First-principles data

Crystal; Space group; System; Method; Remark; top zone-centre optical mode [1/cm]; experiment
GaMg2Si; Amm2, no. 38; uniaxially strained by -2.25% along [100]; PBEsol; without LO-TO splitting; 338; -
Bi2O6Sr; P-31m, no. 162; at 9 gigapascals; PBEsol; without LO-TO splitting; 609; -
CdCu; P-6m2, no. 187; -; PBEsol; without LO-TO splitting; 206; -
Al3As5BGa; R3m, no. 160; (0001)-plane biaxial strain: -0.75%; PBEsol; without LO-TO splitting; 633; -
MoO4Zn; P2/c, no. 13; uniaxially strained by +1.5% along [001]; MACE-MPA-0 (machine-learned potential); without LO-TO splitting; 816; unstrained MoO4Zn (P2/c): highest zone-centre phonon 878 cm⁻¹ (powder, FT-Raman)
AlNbO4; F-43m, no. 216; in the GaNbO4 lattice; SOGGA11; without LO-TO splitting; 934; -
Ag2CaGeS4; I222, no. 23; uniaxially strained by +0.75% along [100]; HSE06; without LO-TO splitting; 393; -
RuCo2Ni2; R-3m; +1.6% biaxial strain in the (0001) plane; MACE-MPA-0 (machine-learned potential); without LO-TO splitting; 245; -
PdTeO3; P21/m; -; rVV10; without LO-TO splitting; 618; -
As2Au3CsRb2; R-3m, no. 166; -; PBEsol; without LO-TO splitting; 222; -
AuRuSn4; P4/mmm, no. 123; -; HSE06; without LO-TO splitting; 189; -
InN4PZn2; I-4, no. 82; -; PBEsol; without LO-TO splitting; 851; -